Computed values

Calculations on Ba2ZnWO6 [Fm-3m] with HSE06, corrected for spin-orbit coupling yield a calculated electronic band gap of 4.5 eV.

Calculations on Ni₂TiIn [Fm3̄m, no. 225] with r²SCAN+D3 yield a net spin moment of 0.0 μ_B/atom.

Calculations on Na2B8O13 [P21/c] with rev-vdW-DF2 yield a heat of formation of -2.5 eV atom⁻¹. In the lab, it shows a formation enthalpy of -5902.8 kJ/mol (298 K).

Calculations on B20 CoSi with AM05 yield a heat of formation of -0.8 eV atom⁻¹. When CoSi (P213) is measured, the formation enthalpy is -24 kcal/mol (FeSi type).

Calculations on BaZnF₄ [Cmc2₁, no. 36] with DFT (r2SCAN) yield a single-crystal elastic constant C33 of 84.9 GPa, a single-crystal elastic constant C44 of 19.9 GPa and a single-crystal elastic constant C66 of 29.5 GPa.

Calculations on rutile-type MgH₂ (on the r2SCAN structure) with QSGW with the vertex yield a calculated electronic band gap of 6.4 eV.

Calculations on CaI₂ [P3̄m1, no. 164] (on the r2SCAN+rVV10 structure) with LC-ωPBE yield a calculated electronic band gap of 9.4 eV. In the lab, it shows a band gap of 6.0 eV.

Calculations on EuCd₂P₂ [P3̄m1, no. 164] with RPBE yield a unit cell dimension a of 4.410 Å and a cell length c of 7.222 Å. In experiments on it, a = 4.324, c = 7.179 Å (powder X-ray diffraction).

Calculations on NaCl-type CaSe with revPBE+D3 yield a mean atomic volume of 25 Å³/atom.

With HSEsol, we obtain for Bi2MoO6 [P21/c] a unit cell dimension a of 17.122 Å, a unit-cell parameter b of 22.329 Å, a cell length c of 5.562 Å and an angle between the a and c axes of 90.63 degrees.

Calculations on VCo3 [P63/mmc] with RPBE yield a unit cell dimension a of 5.048 Å and a cell length c of 12.298 Å. In experiments on VCo3 (P63/mmc), a = 5.032, c = 12.27 Å (diffraction).

With BLYP, we obtain for Cs₂AgBiBr₆ [Fm3̄m, no. 225] (remark: the highest polar mode's) a TO(Γ) frequency of 112 cm-1.

With DFT-PBEsol, we obtain for dolerophanite (Cu₂O(SO₄)) a mean atomic volume of 12 Å³/atom. As measured, it has a volume of 11.94 Å³/atom (diffraction).

Calculations on La₄Ni₃O₁₀ [Cmce, no. 64] with hybrid DFT (HSE06) yield a net spin moment of 0.2 μ_B/atom.

With vdW-DF-cx, we obtain for rutile RuO₂ (remark: the same as without the splitting, since it is a metal in vdW-DF-cx) a highest Γ phonon frequency (with NAC) of 713 cm-1.

With OFR2, we obtain for cubic GaSb (remark: without LO-TO splitting) a top zone-centre optical mode of 226 cm-1. In experiments on it, the highest zone-centre phonon is 226 cm⁻¹ (by Raman scattering, on a bulk sample).

Calculations on monoclinic CdSiO₃ with LAK yield a heat of formation of -2.4 eV atom⁻¹. In experiments on it, the formation enthalpy is -1189 kJ/mol (monoclinic, 298 K).

With r²SCAN0, we obtain for 2D layered perovskite Cs₃Sb₂I₉ a mean atomic volume of 47 Å³/atom. When it is measured, the volume is 46.04 Å³/atom (diffraction).

With DFT-PBEsol, we obtain for scacchite (MnCl2) [R-3m] a mean atomic volume of 24 Å³/atom.

Calculations on BaLa₂In₂Se₇ [Pbam, no. 55] with PBE0 yield a calculated electronic band gap of 2.2 eV.

With rVV10, we obtain for CoB [Pnma, no. 62] a unit cell dimension a of 5.202 Å, a unit-cell parameter b of 3.064 Å and a cell length c of 3.931 Å. Experimentally, CoB (Pnma) has a = 5.247, b = 3.045, c = 3.954 Å (Guinier powder XRD, on the paper's own axes).

Calculations on BiO(IO₃) [Pca2₁, no. 29] with DFT-PBEsol yield a heat of formation of -0.8 eV atom⁻¹.

Calculations on PbBrF [P4/nmm] with BLYP (remark: it relaxed far from the starting structure) yield a mean atomic volume of 41 Å³/atom. Experimentally, it has a volume of 22.10 Å³/atom (diffraction).

Calculations on RbBO₂ [R3̄c, no. 167] with PBE+D3 yield a calculated lowest direct bandgap of 4.11 eV.

Calculations on kesterite Cu₂ZnGeS₄ [I4̄, no. 82] (on the r2SCAN structure) with an optimally tuned hybrid with spin-orbit coupling yield a calculated electronic band gap of 2.0 eV. When it is measured, the band gap is 2.25 eV (single crystal, spectroscopic ellipsometry at room temperature).

Calculations on alpha-CdSO₄ with PBE+D3 yield a heat of formation of -1.4 eV atom⁻¹. Experimentally, it has a formation enthalpy of -935 kJ/mol (298 K).

With RPBE, we obtain for CsCl-type HfRu a net spin moment of 0.0 μ_B/atom.

With DFT (r2SCAN), we obtain for AlTi₄N₃ MAX phase an effective isotropic shear modulus μ of 164 GPa, a Young's modulus of a randomly oriented polycrystal of 391 GPa, an aggregate Poisson's ratio of 0.194, a single-crystal elastic constant C11 of 437 GPa, a single-crystal elastic constant C12 of 108 GPa and a single-crystal elastic constant C13 of 108 GPa. Measurements on it find a shear modulus of 127 GPa (polycrystal, 295 K, ultrasonic pulse-echo), a Young's modulus of 310 GPa (polycrystal, under 1 vol% TiN) and a Poisson's ratio of 0.22 (polycrystal, 295 K, ultrasonic pulse-echo).

Calculations on SnP2S6 [R3] with DFT-PBE yield a calculated electronic band gap of 1.2 eV. As measured, it has a band gap of 2.3 eV (layered rhombohedral R3, single crystal, UV-Vis-NIR transmission).

Calculations on cubic perovskite SrGeO₃ with DFT-PBEsol yield an ion-clamped dielectric constant of 4.98.

Calculations on eulytite-type Bi₄Ge₃O₁₂ (on the r2SCAN structure) with hybrid DFT (HSE06) yield a calculated lowest direct bandgap of 4.99 eV. Experimentally, it has a band gap of 4.1 eV (eulytite, 298 K, approximate).

Calculations on magnetoplumbite-type BaFe₁₂O₁₉ with PBE+U yield a net spin moment of 0.6 μ_B/atom. In the lab, it shows a saturation moment per atom of 0.613 μB.